Simulation summary

## chromium disulfide in No. 164
rev-vdW-DF2 results
lattice parameter a: 3.307 Å
unit-cell parameter c: 5.309 Å
ρ: 3.833 g/cc
average nearest-neighbor distance ⟨dNN⟩: 2.339 Å
smallest separation between any chromium atom and another atom: 2.339 Å

## RbLiCuAs in No. 11, +2% biaxial strain in the (001) plane
TASK results
electron band mass: 0.35 mₑ

## 1T-TaS2 in P-3m1, -2% uniaxial strain along [11-20]
rev-vdW-DF2 results
average volume per atom: 18.9 Å³ per atom
measured: unstrained TaS2 (Fmm2): volume 35.06 Å³/atom (diffraction)

## PdIn5 in No. 123
r2SCAN results
average volume per atom: 25.1 Å³ per atom

## CsPCl6 in No. 216
WC results
remark: doubtful
hole conductivity effective mass (directional harmonic mean): 3.626 mₑ

## Mg2CdY3Cu3 in No. 38, -0.75% biaxial strain in the (001) plane
r2SCAN+D3(BJ)-ATM results
average volume per atom: 20.6 Å³ per atom

## RbCuZnS2 in No. 67
AM05 results
ΔEf: -0.71 eV/atom

## titanium phosphide in No. 225
HSE06 results
calculated VBM–CBM gap: 0.00 eV